Computed values

compound & symmetry & case & functional & remark & result & experimental value \\
\hline
(110)-oriented zinc-blende gallium monoarsenide surface & - & 8.0 Å film & r²SCAN & - & surface energy per unit area 0.7 J m-2 & surface energy = 0.76 J/m² (single crystal, (110) face, double cantilever beam) \\
(311)-oriented fcc nickel surface & - & 9.5 Å film & DFT-LDA & doubtful: it includes the strain energy of another functional's geometry & surface energy per unit area 2.9 J m-2 & Ni (Fm-3m): mean surface energy = 2.28 J/m² (crystal-vapor) \\
(100)-oriented theta-aluminum(III) oxide surface & C2/m & 17.0 Å film & PBE+D3(BJ) & - & CBM depth below vacuum 2.2 eV & Al2O3 (phase not stated): electron affinity = 1.92 eV \\
NbPbS$_{2}$ & P6$_{3}$/mmc & $\mathrm{Se_{S}}$ center, 6.25% Se & r²SCAN & doubtful & density of states within about 0.4 eV of the Fermi energy 0.337 states/eV per atom & - \\
(11$\bar{2}$0)-oriented CuPt-ordered In$_{0.5}$Al$_{0.5}$P surface & R3m & 6.1 Å film & WC & - & calculated minimum direct energy gap 0.595 eV & In0.5Al0.5P (alloy, F-43m): smallest direct gap = 2.61 eV (film, 6e+17 carriers per cm³, p-type cladding layer in laser structure, photoreflectance) \\
dititanium trioxide & R$\bar{3}$c & - & GGA-PBE & doubtful & density of states within about 0.2 eV of the Fermi energy 0.385 states/eV per atom & - \\
indium metal & - & thin film exposing the (001) face, about 7 Å thick, with Fe for the outermost In & r²SCAN & - & near-E$_{F}$ spin polarization -30.13 %; largest local spin magnetic moment μ$_{spin}$ 2.987 μ_B & - \\
Co$_{2}$FeAl & P4/mmm & - & SCAN & - & density of states within about 0.4 eV of the Fermi energy 0.297 states/eV per atom; near-E$_{F}$ spin polarization 16.03 %; largest local spin magnetic moment μ$_{spin}$ 2.955 μ_B & CoFe0.5Al0.5 (Pm-3m): ordered moment = 2.68 μB (film, 10 nm, for Fe, 300 K, XMCD sum rules) \\
ordered Ga$_{0.5}$In$_{0.5}$N & P3m1 & - & GGA-PBEsol & - & a 3.354 Å; lattice constant c 5.500 Å & - \\
rock-salt BaO & Fm-3m & - & PBE+D3(BJ) & - & mean atomic volume 22 Å3/atom & - \\
(11$\bar{2}$0)-oriented ordered YSc$_{0.5}$In$_{0.5}$N$_{2}$ surface & R$\bar{3}$m & 5.0 Å film & HSEsol & - & calculated band gap E$_{g}$ 1.1 eV & - \\
(110)-oriented L21 Ni$_{2}$MgSn surface & - & 6.5 Å film & GGA-PBE & - & density of states within about 0.2 eV of the Fermi energy 0.603 states/eV per atom & - \\